DFT results

| compound | symmetry | system | theory | remark | computed energy band gap [eV] | measured |
|---|---|---|---|---|---|---|
| SnMoSe<sub>4</sub> | - | ultrathin sheet | r2SCAN | - | 0.0 | - |
| TiMoAl6 | C2/m | - | r2SCAN | - | 0.0 | - |
| berlinite AlPO<sub>4</sub> | - | at 10 gigapascals | HSE06 | - | 8.0 | AlPO4 (phase not stated) at ambient pressure: optical gap = 8.1 eV |
| Rb<sub>2</sub>PtC<sub>2</sub> | P-3m1 | fixed Cs<sub>2</sub>PtC<sub>2</sub> cell | r2SCAN | - | 1.1 | - |
| Ge<sub>2</sub>SbScTe<sub>5</sub> | P3m1 | - | LDA (VWN) | - | 0.4 | - |
| WVN<sub>2</sub> | P4/mmm | - | r2SCAN | doubtful | 0.0 | - |
| SrMgSe<sub>2</sub> | R-3m | - | HSE06@PBE | - | 3.2 | - |
| Pt<sub>2</sub>Au<sub>2</sub>CdGe | P-6m2 | at 4.5 gigapascals | PBE | - | 0.0 | - |
| ScTaO<sub>4</sub> | P-4m2 | - | GW (G₀W₀@PBE) | - | 3.8 | - |
| CrSbS<sub>3</sub> | - | ultrathin sheet | HSE03 | - | 0.0 | - |
| Cs | Im-3m | - | WC | - | 0.0 | band gap = 0 eV (bcc, a metal, no gap) |
| BaSe | Fm-3m | fixed BaS cell | GW (G₀W₀@LDA) | - | 2.6 | unstrained BaSe (Fm-3m): band gap = 3.6 eV |
| β-HGaO<sub>2</sub> | Pmn2<sub>1</sub> | at 10 gigapascals | r2SCAN | - | 4.6 | HGaO2 (α, Pnma): optical gap = 5.27 eV (direct allowed transition, sol-gel dip-coated film on quartz, UV-VIS absorption) |
| Ba3AsPO8 | R3m | +4.5% uniaxial strain along [0001] | r2SCAN | - | 5.1 | - |
| Al<sub>2</sub>CO | P-6m2 | - | AM05 | - | 1.9 | - |
| ZrSi | F-43m | at 12 gigapascals | PBEsol | - | 0.0 | ZrSi (phase not stated) at ambient pressure: band gap = 0 eV (metallic, no gap) |
| SnGe<sub>3</sub>O<sub>8</sub> | Pmmm | - | PBEsol | - | 0.7 | - |
| La<sub>2</sub>CdTiO<sub>6</sub> | Fm-3m | - | PBEsol | - | 1.9 | - |
| Sn<sub>2</sub>OF<sub>2</sub> | C2/m | -1.5% uniaxial strain parallel to [001] | rev-vdW-DF2 | - | 2.5 | - |
| PtGa<sub>2</sub> | I4/mcm | - | PBEsol | - | 0.0 | PtGa2 (CaF2 type, Fm-3m): band gap = 0 eV (a metal, no gap) |
| wurtzite LiCl | - | -2.4% equibiaxial strain in (0001) | HSE06@PBE | - | 7.4 | unstrained LiCl (NaCl structure, Fm-3m): band gap = 9.4 eV |
| In<sub>4</sub>AlGa<sub>3</sub>P<sub>6</sub>As<sub>2</sub> | Pm | -2.4% (001) biaxial strain, out-of-plane dimension fixed | PBE | - | 0.3 | - |
| Al<sub>4</sub>N<sub>2</sub>PAs | Pm | - | PBEsol+D3(BJ) | - | 0.0 | - |
| Ba3S2Se | P-6m2 | - | GW (G₀W₀@PBE) | - | 3.3 | - |